Crystal & Symmetry & Case & Functional & Result & measured \\
\hline
alpha-HgNa & - & - & WC & density of states within about 0.2 eV of the Fermi energy 0.365 states/eV per atom & - \\
PdNiSi$_2$ & #99 & - & PBEsol & density of states within about 0.2 eV of the Fermi energy 0.286 states/eV per atom; average electron speed at the Fermi level 6.380 10⁵ m/s & - \\
TeP2 & P-3m1 & at 1 GPa & r²SCAN+D3(BJ) & density of states within about 0.2 eV of the Fermi energy 0.175 states/eV per atom & - \\
niobium disilicide & #63 & - & r2SCAN & density of states within about 0.2 eV of the Fermi energy 0.379 states/eV per atom; Voigt–Reuss–Hill shear modulus 90.94 GPa; VRH Young's modulus 229.6 GPa; ν$_{VRH}$ 0.263; polycrystalline longitudinal sound velocity 7.169 km/s; shear sound speed (polycrystalline) 4.068 km/s & NbSi2 (P6222): shear modulus 153.2 GPa (single crystal, resonant ultrasound spectroscopy), Young's modulus 362 GPa; NbSi2 (P6422): Poisson's ratio 0.18 (single crystal, isotropic average of resonant ultrasound elastic constants) \\